First-principles data

Al4 La1 in I4/mmm by anisotropic Eliashberg theory in PBEsol → T_c obtained by solving the anisotropic Eliashberg equations 0.7 K
MgHF in C2/m by HSE → formation energy -1.91 eV/atom
Al2 Ca1 Li1 Si2 in P6_3/mmc by isotropic Eliashberg theory in PBEsol → isotropic Eliashberg T_c 0.2 K
Ba1 In2 Pt1 in Cmcm by r²SCAN → average volume per atom 27.1 Å3/atom
Cl1 In1 S1 in Pmmn by r²SCAN+rVV10 → crystal density 4.23 g/cm3, signed distance to the hull of all other phases (positive above) 15 meV/atom, cohesive energy 3.41 eV/atom
LiZnGa in P63/mmc by r²SCAN, for the best-conducting or the mean polarisation → energy of the lowest-lying plasmon mode for the most conducting or the mean polarization 12.82 eV
H2 Li1 Pd1 in P4/mmm by r²SCAN → formation energy -0.35 eV/atom
rubidium hexafluorobismuthate in P4_2/m by r²SCAN → high-frequency relative permittivity 2.06, lowest optical phonon frequency at Γ 21 cm⁻¹, highest zone-centre vibrational frequency including the LO shift 589 cm⁻¹
bismuth niobate in C2/c by r²SCAN → effective hole mass m_h* along the direction of largest mass 5.04 m_e, splitting between the top two valence bands at the VBM 0.69 eV, smallest splitting between the lowest and next conduction bands near the conduction band minimum 0.39 eV, smallest energy separation to the next band among states near the valence band maximum 0.24 eV, energy separation between the CBM and the opposite-spin conduction band edge 0.00 eV, absolute VBM offset between spin channels 0.00 eV
PbMo2O6 in P4/mmm, wavelength: 633, thickness: 10 by GGA-PBEsol → polarised reflectance contrast ΔR at 633 nm 41 points, CIELAB a* − b* 29
H1 La1 Sn1 in Cmcm by r²SCAN → crystal density 6.71 g/cm3, DOS at E_F 0.22 per eV per atom
Na3 O3 P1 S1 in R3c by HSE → calculated minimum direct band gap 5.56 eV
NbS2Cl2 in C2/m by optB86b-vdW → average volume per atom 21.6 Å3/atom; vs experimental value: volume = 21.75 Å³/atom (diffraction)
ScBeSi in P63/mmc by r²SCAN → bulk resistivity at room temperature 14.3 μΩ cm
ordered CsBr0.5Cl2.5 in R-3m by HSE06, on the structure from r²SCAN+rVV10, of the electrons alone, at long wavelengths → birefringence at the HSE06 level 0.632, index of refraction calculated with HSE06 1.814
As2 Pd1 Rb2 in Cmcm by r²SCAN+rVV10 (remark: without LO-TO splitting) → ω_max(Γ) 288 cm⁻¹
Al1 Be1 Co2 in Fm-3m by r²SCAN → line resistivity at 8 nm linewidth and 300 K (square cross-section, r2SCAN) 12.5 μΩ cm
wurtzite-derived cadmium germanium nitride by DD-r²SCANH with spin-orbit coupling → difference between the lowest direct and fundamental band gaps (E_dir − E_g) in DD-r2SCANH 0.00 eV
Ca1 H3 Rh1 in Pm-3m, element: Rh by r²SCAN, harmonic → r2SCAN rms vibrational amplitude of Rh per Cartesian direction at 298 K 0.071 angstrom
Hg2(OH)F3·H2O in Pm by GW (G₀W₀@r²SCAN) → calculated VBM–CBM gap 3.36 eV
As2 Re1 Rh1 Te2 in P-1 by r²SCAN+rVV10 → signed distance to the hull of all other phases (positive above) 12 meV/atom
Bi2 In2 Se3 Te2 in R-3m by optB86b-vdW → net magnetization 0.00 Bohr magnetons per atom
AlGe2HTe in P3m1 by r²SCAN+rVV10 → effective mass of electrons 0.09 m_e
B4 Cd1 Tc1 in Pbam by r²SCAN, Reuss's bound at 300 K → bulk modulus in the Reuss approximation at T = 300 K from the r2SCAN meta-GGA 206.3 GPa